Calculations on K2Ac2Zr3O10 in I4/mmm, tetragonal with DFT (r2SCAN) yield a V/N of 15.6 Å3/atom. Calculations on BaAcMnN4 in P21/m, monoclinic with DFT (r2SCAN) yield a V/N of 17.7 Å3/atom. Calculations on Rb2Li2PaTe4 in C2/m, monoclinic with r2SCAN+rVV10 yield a V/N of 33.7 Å3/atom. With r2SCAN+U, we obtain for Ra2CrPuO6 in Fm-3m, cubic a V/N of 14.7 Å3/atom. With r2SCAN+U, we obtain for CdNiPuO6 in C2/c, monoclinic a V/N of 12.5 Å3/atom. Calculations on Sr3Zn2Bi4 in C2/m, monoclinic with r2SCAN+rVV10 yield a V/N of 31.3 Å3/atom. Calculations on BaIn2Bi in Cmcm, orthorhombic with r2SCAN+rVV10 yield a V/N of 33.9 Å3/atom. With DFT (r2SCAN), we obtain for Ba6Cu2Zn in Immm, orthorhombic a V/N of 41.3 Å3/atom. With r2SCAN+U+rVV10, we obtain for Cu2CoBr4 in I-42m a V/N of 24.4 Å3/atom. With r2SCAN+rVV10, we obtain for C12H30I4N2 in C2/m a V/N of 11.1 Å3/atom. Experiment gives C12H30I4N2 (C2/m) a volume of 11.72 Å³/atom (295 K, diffraction). With DFT (r2SCAN), we obtain for CdTaO3F in P21/m, monoclinic a V/N of 13.8 Å3/atom. With DFT (r2SCAN), we obtain for La3Mg2Zn7 in R-3m, rhombohedral a V/N of 20.7 Å3/atom. With r2SCAN+U+rVV10, we obtain for CsBa2VCl8 in P2/m a V/N of 30.7 Å3/atom. With DFT (r2SCAN), we obtain for Zr3Zn in Pm-3n a V/N of 20.6 Å3/atom. Calculations on Ca4MgTa3N8 in R-3m, rhombohedral with DFT (r2SCAN) yield a V/N of 12.1 Å3/atom. With DFT (r2SCAN), we obtain for Ti10Si3As3 in P-62m, hexagonal a V/N of 15.5 Å3/atom. Calculations on Cs3Bi2P3S12 in P21/c with r2SCAN+rVV10 yield a V/N of 28.2 Å3/atom. Calculations on CaMgIn6 in P4/mmm, tetragonal with DFT (r2SCAN) yield a V/N of 25.1 Å3/atom. With r2SCAN+U, we obtain for CaGeVO5 in C2/c, monoclinic a V/N of 11.8 Å3/atom. Calculations on NbCuZnGa in Pmmm, orthorhombic with DFT (r2SCAN) yield a V/N of 14.5 Å3/atom. Calculations on K2Cu3ZnF12 in R-3m with DFT (r2SCAN) yield a V/N of 14.3 Å3/atom. With DFT (r2SCAN), we obtain for Mg3Zr2 in R-3m, rhombohedral a V/N of 22.4 Å3/atom. With DFT (r2SCAN), we obtain for Sr2In3 in Cmce a V/N of 32.6 Å3/atom. Calculations on Y8PtAs3Te4 in R-3m, rhombohedral with r2SCAN+rVV10 yield a V/N of 26.9 Å3/atom. Calculations on Fe6Ni5Ir in Cmmm, orthorhombic with DFT (r2SCAN) yield a V/N of 11.6 Å3/atom. Calculations on NaYTe4O10 in P42/nbc, tetragonal with DFT (r2SCAN) yield a V/N of 16.9 Å3/atom. Measurements on NaYTe4O10 (P42/nbc) find a volume of 16.82 Å³/atom (298 K, diffraction). With r2SCAN+U+rVV10, we obtain for RbCuCoCl5 in P1, triclinic a V/N of 24.8 Å3/atom. With DFT (r2SCAN), we obtain for BaCu5ZnP2 in P4/mmm, tetragonal a V/N of 16.2 Å3/atom. With r2SCAN+rVV10, we obtain for Cs3Ge2Br5Cl2 in I4/mmm a V/N of 34.9 Å3/atom. With r2SCAN+rVV10, we obtain for LaInPo2 in Amm2 a V/N of 33.1 Å3/atom. With DFT (r2SCAN), we obtain for Y3Cu2In9 in Immm, orthorhombic a V/N of 23.1 Å3/atom. With DFT (r2SCAN), we obtain for TlRe6Se8Cl3 in P-1, triclinic a V/N of 24.1 Å3/atom.